## ZrNb2MoS8 [Pmm2]
rVV10 results
mean atomic volume: 20.4 Å³ per atom

## Sc2NiGa [P4/mmm]
GGA-PBEsol results
mean atomic volume: 16.8 Å³ per atom

## tetragonal Sc2TiZn3 [#123]
r²SCAN results
mean atomic volume: 17.3 Å³ per atom

## monoclinic VO2 (vanadium dioxide) [#12]
MACE-MPA-0 (machine-learned potential) results
mean atomic volume: 11.0 Å³ per atom
experiment: VO2 (P21/c): volume = 9.84 Å³/atom (diffraction)

## rhombohedral CsAcSSe [#160]
GGA-PBEsol results
mean atomic volume: 35.6 Å³ per atom

## Rb3K3Cd6As5P [P31m]
HSE06 results
mean atomic volume: 31.2 Å³ per atom

## monoclinic Ca2ZnNBi [#11]
MACE-MPA-0 (machine-learned potential) results
remark: doubtful: it relaxed to a cell whose proportions differ from the given one's by over 8%
mean atomic volume: 22.8 Å³ per atom

## monoclinic Ca2Sb2O2Se3 [#12]
WC results
mean atomic volume: 21.4 Å³ per atom

## monoclinic Rh2Pt4In3Sn5 [#6]
r²SCAN results
mean atomic volume: 20.8 Å³ per atom

## Cs2MgCdAs2 [P-4m2]
TPSS results
mean atomic volume: 32.4 Å³ per atom

## Ti2PtCuAl2 [P-6m2]
PET-OMAD-S (machine-learned potential) results
mean atomic volume: 14.7 Å³ per atom

## orthorhombic LaUW2B8 [#38]
PET-OMat-S (machine-learned potential) results
mean atomic volume: 11.0 Å³ per atom

## monoclinic Fe4Pt2Pd2Ni [#12]
GGA-PBEsol results
mean atomic volume: 13.0 Å³ per atom

## Ni2AgCuAl4 [Pmm2]
GGA-PBEsol results
mean atomic volume: 13.4 Å³ per atom

## hexagonal Sc2Mn3Ge [#194]
GGA-PBEsol results
mean atomic volume: 14.0 Å³ per atom

## NaTaN2 [I-42d]
PET-OMAD-S (machine-learned potential) results
mean atomic volume: 15.6 Å³ per atom

## monoclinic Ti4CoNiAl5 [#6]
MS-PBEl results
mean atomic volume: 15.4 Å³ per atom

## monoclinic V4CrW [#10]
HSE06 results
mean atomic volume: 13.2 Å³ per atom

## RuCu4Au4 [I4/mmm]
r²SCAN results
mean atomic volume: 14.7 Å³ per atom

## TaMo2Si6 [C2/m]
PET-OMat-S (machine-learned potential) results
mean atomic volume: 14.0 Å³ per atom

## cubic CuS (copper(II) sulfide) [#216]
PBEsol+D3(BJ) results
mean atomic volume: 16.5 Å³ per atom
experiment: CuS (P63/mmc): volume = 16.96 Å³/atom (295 K, diffraction)

## orthorhombic NbPt2 [#69]
PET-OMat-S (machine-learned potential) results
mean atomic volume: 16.6 Å³ per atom
experiment: NbPt2 (Immm): volume = 15.60 Å³/atom (diffraction)

## rhombohedral CdAt2 [#166]
PET-MAD-S 1.6+D3(BJ) (machine-learned potential) results
mean atomic volume: 37.5 Å³ per atom

## monoclinic Lu2Sc2HfN4 [#8]
PET-OMat-S (machine-learned potential) results
mean atomic volume: 13.8 Å³ per atom

## orthorhombic Ac4Cu2Ag2O4SeS3 [#42]
HSE06 results
mean atomic volume: 19.8 Å³ per atom

## cubic ScZrZn2 [#225]
LDA results
mean atomic volume: 17.3 Å³ per atom

## rhombohedral Ti2InN [#166]
PET-OMat-S (machine-learned potential) results
mean atomic volume: 14.7 Å³ per atom

## hexagonal LuTeH [#187]
r²SCAN results
mean atomic volume: 18.4 Å³ per atom

## orthorhombic TaIrSi [#62]
PET-OMAD-S (machine-learned potential) results
mean atomic volume: 14.5 Å³ per atom
experiment: volume = 14.64 Å³/atom (diffraction)

## monoclinic Sc2MnGaC [#12]
r²SCAN results
mean atomic volume: 15.1 Å³ per atom

## tetragonal Zr2WSi2 [#127]
PET-OMAD-S (machine-learned potential) results
mean atomic volume: 16.7 Å³ per atom

## cubic C (carbon) [#227]
LAK results
mean atomic volume: 5.7 Å³ per atom
experiment: volume = 5.67 Å³/atom (283 K, diffraction)